First-principles data

In the lab, BaZrO3 (Pm-3m) shows a volume of 14.73 Å³/atom (diffraction). When cubic barium zirconate is calculated with LDA, the average volume per atom is 14 Å3/atom.
We ran G0W0@r2SCAN on SrMgF4 in P21 (on the r2SCAN structure) and found that its computed Eg is 11.6 eV.
In the lab, YbP (Fm-3m) shows a volume of 21.39 Å³/atom (diffraction). We ran BEEF-vdW on NaCl-type ytterbium phosphide and found that its average volume per atom is 23 Å3/atom.
When CaB4O7 (P21/c) is measured, the formation enthalpy is -798.3 kcal/mol (298 K, crystalline). We ran optB88-vdW on calcium tetraborate (CaB4O7) in P2_1/c and found that its E_form is -2.8 eV per atom.
We ran r2SCAN on Mo5Ge3 in P6_3/mcm and found that its E_form is 0.0 eV per atom.
We ran r2SCAN0 on Zr3Al in Pm-3m and found that its Zr spin moment is 0.00 μ_B.
As measured, Re2Cd2O7 (Fd-3m) has a volume of 12.13 Å³/atom (diffraction). When cubic pyrochlore Re2Cd2O7 is calculated with revPBE+D3, the average volume per atom is 12 Å3/atom.
In the lab, SrTe (Fm-3m) shows a = 6.66 Å (NaCl type, 298 K). When rock-salt strontium telluride is calculated with r2SCAN, the unit-cell edge length a is 6.707 Å.
We ran r2SCAN+D3 on Ag2NbS8P2 in Pnma and found that its E_form is -0.5 eV per atom.
Experiment gives TiS2 (P-3m1) a formation enthalpy of -407.1 kJ/mol (hexagonal, 298 K). When 1T-titanium disulfide in P-3m1 is calculated with PBE, the E_form is -1.3 eV per atom.
When fersmite (calcium metaniobate) is calculated with BEEF-vdW, the computed minimum vertical gap between the valence and conduction bands is 3.88 eV.
When MnCuO2 in C2/m is calculated with r2SCAN+U, the E_form is -1.5 eV per atom.